Simulation summary

## FeNi2TeO6 (space group R3), +2% biaxial strain in the (0001) plane
r²SCAN results
remark: not the ground state; doubtful
density of electronic states g(E) within roughly 0.2 eV on either side of the Fermi level: 0.091 states/eV per atom
electron spin polarization in an energy window around E_F: -70.31 %
largest atomic spin magnetic moment: 3.977 Bohr magnetons

## bcc Au
PBE results
density of electronic states g(E) within roughly 0.2 eV on either side of the Fermi level: 0.292 states/eV per atom
mean Fermi velocity ⟨v_F⟩: 13.73 10⁵ m/s
E − E_fcc: 19.02 meV atom⁻¹

## NiCuHg₂ (space group P4/mmm, #123)
BLYP results
density of electronic states g(E) within roughly 0.2 eV on either side of the Fermi level: 0.504 states/eV per atom
mean Fermi velocity ⟨v_F⟩: 6.581 10⁵ m/s

## PdNiGe₂ (space group P2₁/m, #11), ε_[010] = -0.75%, uniaxial
PBEsol results
density of electronic states g(E) within roughly 0.2 eV on either side of the Fermi level: 0.351 states/eV per atom
applied uniaxial stress (σ > 0 for tension): -0.704 GPa

## VW₂N₃ (space group Amm2, #38), strained +2.25% in shear between [010] and [100]
PBE results
density of electronic states g(E) within roughly 0.2 eV on either side of the Fermi level: 0.517 states/eV per atom
energy relative to the unstrained structure: 2.533 meV atom⁻¹
shear component of the stress tensor: 3.625 GPa

## Fe3NiB4 (space group Cm)
PBE results
density of electronic states g(E) within roughly 0.2 eV on either side of the Fermi level: 0.626 states/eV per atom
electron spin polarization in an energy window around E_F: -20.68 %
largest atomic spin magnetic moment: 1.084 Bohr magnetons

## CSi₃ (space group P3m1, #156)
PBEsol results
density of electronic states g(E) within roughly 0.2 eV on either side of the Fermi level: 0.192 states/eV per atom

## rock-salt YSe (space group Fm-3m), +2.4% biaxial strain in the (001) plane, other dimensions held
r2SCAN+SOC results
density of electronic states g(E) within roughly 0.2 eV on either side of the Fermi level: 0.518 states/eV per atom
mean Fermi velocity ⟨v_F⟩: 8.063 10⁵ m/s
energy relative to the unstrained structure: 17.41 meV atom⁻¹
⟨σ_∥⟩ (tension positive): 4.656 GPa

## PtCu₂NiSi₄ (space group Pm, #6)
r²SCAN results
density of electronic states g(E) within roughly 0.2 eV on either side of the Fermi level: 0.310 states/eV per atom

## VWO₅ (space group Amm2, #38)
r²SCAN results
density of electronic states g(E) within roughly 0.2 eV on either side of the Fermi level: 0.217 states/eV per atom
electron spin polarization in an energy window around E_F: 84.98 %
largest atomic spin magnetic moment: 0.716 Bohr magnetons

## rock-salt HfN (space group Fm-3m)
vdW-DF-cx results
density of electronic states g(E) within roughly 0.2 eV on either side of the Fermi level: 0.298 states/eV per atom
mean Fermi velocity ⟨v_F⟩: 11.13 10⁵ m/s

## NiAs-type TiAs
PBEsol results
density of electronic states g(E) within roughly 0.2 eV on either side of the Fermi level: 0.846 states/eV per atom

## ordered Zn₀.₅Cd₀.₅O (space group P4/mmm, #123)
SCAN results
density of electronic states g(E) within roughly 0.2 eV on either side of the Fermi level: 0.077 states/eV per atom

## PdPtBiI (space group P3m1, #156)
PBE results
density of electronic states g(E) within roughly 0.2 eV on either side of the Fermi level: 0.329 states/eV per atom

## CuCoAl₂ (space group P4/mmm, #123)
PBE results
density of electronic states g(E) within roughly 0.2 eV on either side of the Fermi level: 0.361 states/eV per atom
electron spin polarization in an energy window around E_F: 1.93 %
G_H: 69.18 GPa
E_VRH: 178.4 GPa
stiffness matrix element C11: 202.6 GPa
stiffness matrix element C12: 103.2 GPa

## Si₅C₃Ge₂ (space group Imm2, #44)
r²SCAN results
density of electronic states g(E) within roughly 0.2 eV on either side of the Fermi level: 0.136 states/eV per atom

## NbMoCo6 (space group P-6m2)
LDA results
density of electronic states g(E) within roughly 0.2 eV on either side of the Fermi level: 0.983 states/eV per atom
largest atomic spin magnetic moment: 0.000 Bohr magnetons

## ZrPt2Se6 (space group P-3m1), +1.2% biaxial strain in the (0001) plane
vdW-DF results
density of electronic states g(E) within roughly 0.2 eV on either side of the Fermi level: 0.150 states/eV per atom

## InB3N2P2 (space group Cm)
r2SCAN+rVV10 results
density of electronic states g(E) within roughly 0.2 eV on either side of the Fermi level: 0.144 states/eV per atom

## TiCoPtAl (space group P4mm)
SCAN results
density of electronic states g(E) within roughly 0.2 eV on either side of the Fermi level: 0.683 states/eV per atom
mean Fermi velocity ⟨v_F⟩: 3.652 10⁵ m/s

## SrGaAl₂As (space group P3m1, #156)
PBEsol results
density of electronic states g(E) within roughly 0.2 eV on either side of the Fermi level: 0.269 states/eV per atom

## NbMoS₂Se₂ (space group P3m1, #156), biaxial ε_∥ = +1.6%, (0001) plane
PBE+D3(BJ) results
density of electronic states g(E) within roughly 0.2 eV on either side of the Fermi level: 0.487 states/eV per atom
energy relative to the unstrained structure: 6.340 meV atom⁻¹
⟨σ_∥⟩ (tension positive): 3.459 GPa

## ordered Mg₀.₅Zn₀.₅ (space group Pm3̄m, #221), at 5 GPa
LDA results
density of electronic states g(E) within roughly 0.2 eV on either side of the Fermi level: 0.292 states/eV per atom
mean Fermi velocity ⟨v_F⟩: 12.76 10⁵ m/s

## TiMoAl (space group P3m1, #156)
PBEsol results
density of electronic states g(E) within roughly 0.2 eV on either side of the Fermi level: 0.730 states/eV per atom
mean Fermi velocity ⟨v_F⟩: 3.189 10⁵ m/s

## Pt₂ZnAg (space group P4/mmm, #123), biaxial ε_∥ = -2%, (001) plane
PBE results
remark: doubtful
density of electronic states g(E) within roughly 0.2 eV on either side of the Fermi level: 0.526 states/eV per atom
mean Fermi velocity ⟨v_F⟩: 5.174 10⁵ m/s
energy relative to the unstrained structure: 7.874 meV atom⁻¹

## ZnRuP₂ (space group R3m, #160)
PBE results
density of electronic states g(E) within roughly 0.2 eV on either side of the Fermi level: 0.736 states/eV per atom
mean Fermi velocity ⟨v_F⟩: 3.680 10⁵ m/s

## CaIn2 (space group P63/mmc)
revTPSS results
density of electronic states g(E) within roughly 0.2 eV on either side of the Fermi level: 0.168 states/eV per atom

## TaFe₃ (space group Fm3̄m, #225)
PBE results
density of electronic states g(E) within roughly 0.2 eV on either side of the Fermi level: 0.490 states/eV per atom
mean Fermi velocity ⟨v_F⟩: 3.272 10⁵ m/s
electron spin polarization in an energy window around E_F: 11.35 %
G_H: 83.69 GPa
E_VRH: 222.0 GPa
stiffness matrix element C11: 290.6 GPa

## L12 Fe₃Pt
RPBE results
density of electronic states g(E) within roughly 0.2 eV on either side of the Fermi level: 1.095 states/eV per atom
electron spin polarization in an energy window around E_F: -73.87 %
largest atomic spin magnetic moment: 2.789 Bohr magnetons
experimental value: ordered moment 2.7 μB (for Fe)

## Pb2FeBiO6 (space group P4/mmm)
PBEsol results
remark: doubtful
density of electronic states g(E) within roughly 0.2 eV on either side of the Fermi level: 0.207 states/eV per atom
electron spin polarization in an energy window around E_F: -21.71 %

## Ti₂MoCu₃ (space group P3m1, #156), at 15 GPa
PBE results
density of electronic states g(E) within roughly 0.2 eV on either side of the Fermi level: 0.886 states/eV per atom

## ZnAl (space group Cm, #8), biaxial ε_∥ = +0.5%, (001) plane
PBEsol results
density of electronic states g(E) within roughly 0.2 eV on either side of the Fermi level: 0.309 states/eV per atom